Calculated properties

Compound & Symmetry & System & Theory & Remark & Result & lab value \\
\hline
1T-FeCl2 & P-3m1 & sheet, 2 layers & DFT-LDA & - & WF 5.3 eV & - \\
monoclinic W$_2$Mo$_2$S$_7$Se & Cm, No. 8 & antimony dopant on a sulfur site (site 4 of 7), 1-in-14 replacement & PBE+D3(BJ) & doubtful: the moment doesn't fit the electron count, so bands are partly filled on this k-mesh & total spin moment m$_s$ of the cell 0.629 μ_B; maximum site-projected spin moment 0.077 μ_B & - \\
monoclinic Ge$_2$SSe & P2$_1$/m, No. 11 & - & HSE06@PBE & - & theoretical E$_{gap}$ 1.5 eV & Ge2SSe (alloy, Pnma): band gap = 1.28 eV (optical absorption) \\
rhombohedral BiSbSTe$_2$ & R3m, No. 160 & sheet, 1L & HSE06 hybrid DFT & doubtful & electron affinity 3.9 eV & - \\